First-principles data

crystal	symmetry	case	lab value	method	remark	result
Ba2PH	P4/nmm	-	-	DFT (PBEsol)	-	bulk elastic modulus 38 GPa
RuCu3Al4	No. 65	-	-	DFT (r2SCAN)	-	formation energy from the elements -0.41 eV per atom
Cu2ZnSiSe4	Pmn21	at 1.5 GPa	-	hybrid DFT (HSE06)	-	strong-absorption edge at α = 10 × 10⁴ cm⁻¹ 3.295 eV; reflectance at 589 nm 24.36 %; index of refraction at 589 nm 2.949; k at 589 nm 0.038; index of refraction at 193 nm 2.623; k at 193 nm 1.562
Ba3CaLa2N4	No. 6	at 3 GPa	-	DFT (r2SCAN)	-	longest La bond length in the first coordination shell 2.661 angstrom; dilatation ΔV/V -8.299 %
In8P7Sb	No. 115	-	-	DFT-LDA	-	V/N 25.9 Å3/atom
BaCaPt	No. 129	-	-	DFT (r2SCAN)	-	G_Hill 11.78 GPa; Hill Young's modulus E_H 31.90 GPa; elastic constant C11 55.39 GPa; elastic constant C12 20.39 GPa; elastic constant C13 31.98 GPa; elastic constant C33 48.84 GPa
Nb6MoPd	No. 65	at 12 GPa	-	rVV10	-	theoretical bandgap 0.00 eV
Sc2TiN3	No. 65	-	-	HSE12s	doubtful: it includes the strain energy of another functional's geometry	total-energy difference E − E(ordered I4/mmm) 8.285 meV atom⁻¹
L10 CoPt	-	+1.12% shear strain between [100] and [001]	unstrained CoPt (P4/mmm): net moment = 1.2 μB/atom	DFT (r2SCAN)	-	net magnetic moment μ 1.22 μB/atom
Np3Tl	No. 221	-	-	WC	-	average DOS within approximately ±0.2 eV of the Fermi level 3.372 states/eV per atom; average Fermi velocity 1.324 10⁵ m/s; spin polarisation in the vicinity of the Fermi level 54.78 %; maximum site-projected spin moment 3.598 Bohr magnetons
Fe3Co4Pd	No. 6	-1.5% biaxial strain in the (001) plane	-	DFT (PBEsol)	-	average DOS within approximately ±0.2 eV of the Fermi level 0.859 states/eV per atom; spin polarisation in the vicinity of the Fermi level -60.64 %; maximum site-projected spin moment 2.640 Bohr magnetons; energy difference ΔE with respect to the unstrained lattice 2.230 meV atom⁻¹; direction-averaged in-plane stress σ_ip (positive for tension) -2.073 GPa
Ca8Co	No. 225	-	-	PET-OMat-S (machine-learned potential)	-	G_Hill 7.07 GPa; Hill Young's modulus E_H 18.93 GPa; elastic constant C11 23.29 GPa; elastic constant C12 17.82 GPa; elastic constant C44 13.07 GPa; polycrystalline Poisson's ratio ν (Hill average) 0.339
VPd2Au	No. 166	-	-	SCAN	doubtful: it includes the strain energy of another functional's geometry	energy per atom referenced to the P4/mmm structure 73.12 meV atom⁻¹
Zr2IrNi3Si4	P-4m2	+0.5% biaxial strain in the (001) plane	-	DFT (r2SCAN)	-	V/N 14.0 Å3/atom
VMnIrNi	No. 47	-	-	N12	doubtful	net magnetic moment μ 0.30 μB/atom
Zr5TaRu8Ga2	P2/m	-	-	TASK	-	theoretical bandgap 0.00 eV